Within DFT-PBEsol, MnFe2Co (space group P3m1) is found to have a mean density of states in a window of roughly ±0.2 eV centred on EF of 1.332 states/eV per atom, an average electron speed at the Fermi level of 2.779 10⁵ m/s, a direction-averaged Drude plasma frequency of 5.858 eV, an intraband plasma frequency ωp (E ∥ ab) of 5.957 eV, a c-axis unscreened plasma energy of 5.655 eV and a direction-averaged ρλ of 4.636 10⁻¹⁶ Ω m².
A sheet of InSe (+2% uniaxial strain along a shortest lattice vector) was studied in rSCAN, where its hole effective mass mh* harmonically averaged over directions equals 0.641 m₀.
Within EAM (force field), alpha-Ti (+0.75% uniaxial strain along [0001]) is found to have a lowest Γ-point phonon frequency excluding acoustic modes (imaginary reported as negative) of 144.4 cm-1.
Within TPSS, monoclinic As6GaIn5 (space group Cm) is found to have a volume per atom of 28.2 A^3/atom.
Experimentally, AuBr (phase not stated) has a formation enthalpy of -14 kJ/mol, or -0.0726 eV/atom (298 K). hexagonal AuBr (space group P6_3mc) was studied in r2SCAN+D3(BJ) (remark: doubtful: it includes the strain energy of another functional's geometry), where its enthalpy of formation equals 0.03 eV atom⁻¹.
Sb4N3F3 (space group C2/m) (at 6 GPa) was studied in DFT-PBEsol, where its volume per atom equals 13.9 A^3/atom.
Within DFT-PBEsol, Pt6Au5Zn (space group P-6m2) (+1.6% biaxial strain in the (10-10) plane) is found to have a volume per atom of 16.0 A^3/atom.
trigonal Co8Nb2TaTi (space group P3m1) was studied in DFT-PBE, where its volume per atom equals 12.6 A^3/atom.
Within DFT (r2SCAN), orthorhombic MoO12W3 (space group Pmm2) is found to have a volume per atom of 14.0 A^3/atom.
Within PBE+D3(BJ), MoWP2Br2 (space group P-6m2) is found to have a mean density of states in a window of roughly ±0.2 eV centred on EF of 0.924 states/eV per atom.
When LiCl (Fm-3m) is measured, the volume is 17.00 Å³/atom (diffraction). Within DFT-PBE, rock-salt LiCl (space group Fm-3m) is found to have a volume per atom of 17.2 A^3/atom.
HfTiN2 (space group P4/mmm) (+3% biaxial strain in the (001) plane) was studied in vdW-DF-cx, where its lowest Γ-point phonon frequency excluding acoustic modes (imaginary reported as negative) equals 194.7 cm-1.
Within revPBE+D3(BJ), orthorhombic Ag3Au (space group Pmmn) (+1.2% uniaxial strain along [010]) is found to have a mean density of states in a window of roughly ±0.2 eV centred on EF of 0.234 states/eV per atom.
Within DFT-PBEsol, a freestanding sheet of MoS4W is found to have an average electron effective mass of 0.42 m₀.
Within DFT-PBEsol, tetragonal As2CaCoNi (space group I-4m2) (-2% biaxial strain in the (110) plane) is found to have an a of 4.007 Å, a c of 9.815 Å, a mass per unit volume of 6.490 g/cm³, a nearest-neighbor distance averaged over all atoms of 2.461 Å, a smallest first-neighbour distance of nickel of 2.312 Å and a maximum distance from Ni to its first-shell neighbors of 2.312 Å.
trigonal Bi2SeTe (space group P3m1) was studied in DFT (LDA) (remark: doubtful: the gap is so narrow that the bands may be crossed or inverted), where its computed band gap equals 0.08 eV.